[DFT (r2SCAN)] Fr3PdH5 (P4/mbm): volume = 25 Å³/atom
[r2SCAN+rVV10] Cs4Au6S5 (P31m): volume = 31 Å³/atom [expt.: volume 32.04 Å³/atom (diffraction)]
[r2SCAN+rVV10] NbMo2Te4Se2 (R3m): volume = 24 Å³/atom
[DFT (r2SCAN)] Ca2ZnIn8 (P4/mmm): volume = 25 Å³/atom